First-principles data

r2SCAN predicts that BaCo2MgO6 in P-1, No. 2 has a total magnetic moment per atom of 0.00 μ_B/atom.
r2SCAN gives LiInS2 in R-3m (remark: the crystal is unstable) a negative of the reaction energy for O2 uptake of 4.76 eV per molecule.
r2SCAN predicts that Ti4CdZn in P4/mmm (no spin) has a ρ of 5.96 g/cc, a cohesive energy of the solid of 3.67 eV/atom and a density of states at the Fermi level of 0.862 per eV per atom.
r2SCAN gives NV8 in P4_2/mnm, No. 136 a ρ of 6.28 g/cc, an energy relative to competing phases of -13 meV/atom, a cohesive energy of the solid of 5.07 eV/atom and a density of states at the Fermi level of 0.95 per eV per atom.
r2SCAN gives InMnY in P3m1, No. 156 a mean atomic volume of 22.7 Å3/atom.
r2SCAN gives F6GaGd in R-3, No. 148 (remark: the magnetic order is undecided) a total magnetic moment per atom of 0.88 μ_B/atom.
PBEsol+DMFT at 600 K predicts that Mg3Ni4O8 in R-3m, No. 166 (double counting: following, kelvin: 600) has a smaller of the magnetic-ion shares of the valence and conduction band edge states in DMFT, taken as 0 when no gap exists or a wide band sets it of 1 %.
r2SCAN+D4 predicts that F2Hg3Se2 in I2_13, No. 199 has a calculated bandgap energy of 2.17 eV.
HSE06 predicts that As2BeMg2 in P-4m2, No. 115 has a calculated minimum vertical gap between the valence and conduction bands of 1.07 eV.
r2SCAN gives BaGeO5Ti in C2/c, No. 15 a formation enthalpy of -2.80 eV/atom.
PBEsol+DMFT at 600 K, paramagnetic gives BaCrCl4 in I4/mcm (double counting: following, kelvin: 600) a PM-phase electronic gap within DMFT of 2.5 eV, a largest long-time local moment (z component, paramagnetic DMFT) of 4.0 μB and a maximum DMFT instantaneous local moment √⟨m_z²⟩ of 4.03 μB.
PBE+U gives F6FeRu in P-1, No. 2 a ρ of 3.98 g/cc.
r2SCAN gives strontium carbonate in R3m, No. 160 a mean atomic volume of 12.8 Å3/atom. When SrCO3 (Pnma) is measured, the volume is 12.84 Å³/atom (diffraction).
PBE predicts that GaGe4Li3Zn in P6_3mc, No. 186 has a formation enthalpy of -0.23 eV/atom.
r2SCAN predicts that thallium hexafluoroantimonate in C2, No. 5 has a formation enthalpy of -2.45 eV/atom.
DD-r2SCANH with spin-orbit coupling gives TlGa(SeO4)2 in P321 a calculated bandgap energy of 6.00 eV.